Computed values

Cd31TcTe24Se8 (space group Cmm2), pH: 7 / a Pourbaix diagram (r2SCAN+rVV10, with tabulated energies of ions and oxides) / driving force to decompose in water at pH 7 and 1.23 V: 2.73 eV per atom / share of its atoms other than O and H that dissolve or leave as gas at pH 7 and 1.23 V: 35 % / volume of the solids with oxygen that it turns into at pH 7 and 1.23 V, over its own: 0.6
LaNiO3 (space group R-3c, rhombohedral), pH: 7 / a Pourbaix diagram (r2SCAN, with tabulated energies of ions and oxides) / driving force to decompose in water at pH 7 and 1.23 V: 0.13 eV per atom / share of its atoms other than O and H that dissolve or leave as gas at pH 7 and 1.23 V: 100 % / volume of the solids with oxygen that it turns into at pH 7 and 1.23 V, over its own: 0.0
9R-BaRuO3 (space group R-3m), pH: 7 / a Pourbaix diagram (r2SCAN, with tabulated energies of ions and oxides) / driving force to decompose in water at pH 7 and 1.23 V: 0.26 eV per atom / share of its atoms other than O and H that dissolve or leave as gas at pH 7 and 1.23 V: 50 % / volume of the solids with oxygen that it turns into at pH 7 and 1.23 V, over its own: 0.5
Rb4PbSnGe2 (space group I-4, tetragonal), pH: 7 / a Pourbaix diagram (r2SCAN+rVV10, with tabulated energies of ions and oxides) / driving force to decompose in water at pH 7 and 1.23 V: 4.06 eV per atom / share of its atoms other than O and H that dissolve or leave as gas at pH 7 and 1.23 V: 62 % / volume of the solids with oxygen that it turns into at pH 7 and 1.23 V, over its own: 0.3